Computed values

Formula; Space group; Case; Theory; Result; measured
cubic tungstia; -; at 20 GPa; DFT (LDA); calculated smallest valence-to-conduction band gap at the same k-point 1.687 eV; WO3 (P21/c) at ambient pressure: smallest direct gap = 3.5 eV (direct optical gap, photoelectrochemical)
B6PAs3Sb2; P3m1; -; DFT (LDA); calculated smallest valence-to-conduction band gap at the same k-point 1.282 eV; -
Cs3RbK2As2; P3m1; -; TASK; calculated smallest valence-to-conduction band gap at the same k-point 1.937 eV; -
La3Au3Bi4; I-43d; at 1 GPa; hybrid DFT (HSE06); calculated smallest valence-to-conduction band gap at the same k-point 0.815 eV; -
barium aluminum niobate (Ba2AlNbO6); Fm-3m; +2% biaxial strain in the (111) plane, other dimensions held; DD-r²SCANH; calculated smallest valence-to-conduction band gap at the same k-point 5.121 eV; -
Pb2Mg2SSe3; P4mm; -; mTASK; calculated smallest valence-to-conduction band gap at the same k-point 2.219 eV; -
Ge4Se3Te; Pm; +1.6% uniaxial strain along [010], other dimensions held; GW (G0W0@r²SCAN); calculated smallest valence-to-conduction band gap at the same k-point 1.240 eV; -
Pd2SeS3; P21; -2.4% biaxial strain in the (001) plane, other dimensions held; r²SCAN+rVV10; calculated smallest valence-to-conduction band gap at the same k-point 0.933 eV; -
RbGaAsH; P63mc; -; hybrid DFT (HSE06); "calculated smallest valence-to-conduction band gap at the same k-point 1.855 eV; Voigt–Reuss–Hill shear modulus 23.98 GPa; E_Hill 58.56 GPa; elastic stiffness coefficient c11 80.20 GPa; elastic stiffness coefficient c12 27.14 GPa; elastic stiffness coefficient c13 15.57 GPa"; -
HfSn2S6; C2/m; -; vdW-DF; calculated smallest valence-to-conduction band gap at the same k-point 1.066 eV; -
silver thioaluminate (AgAlS2); P3m1; -; DFT (LDA); calculated smallest valence-to-conduction band gap at the same k-point 1.676 eV; AgAlS2 (I-42d): band gap = 3.13 eV (single crystal, room-temperature gap)
La2Sc3LuO9; P3m1; -; HSEsol; calculated smallest valence-to-conduction band gap at the same k-point 4.892 eV; -
KAg3ZnC6N6; P312; -; evGW0@r²SCAN; calculated smallest valence-to-conduction band gap at the same k-point 5.124 eV; -
beryllium monoxide (BeO); P42/mnm; +0.5% biaxial strain in the (001) plane; GW (G0W0@PBEsol); calculated smallest valence-to-conduction band gap at the same k-point 9.884 eV; unstrained BeO (wurtzite, P63mc): band gap = 10.6 eV
SbInO3; Pnma; +3.6% shear strain between [010] and [001]; hybrid DFT (HSE06); "calculated smallest valence-to-conduction band gap at the same k-point 3.033 eV; strain energy E_s 4.492 meV per atom; tangential stress 2.972 GPa"; -
In6Te2Se3S; P3m1; -; HSE06+D3(BJ); "calculated smallest valence-to-conduction band gap at the same k-point 0.939 eV; hole effective mass m_h* harmonically averaged over directions 0.237 m₀"; -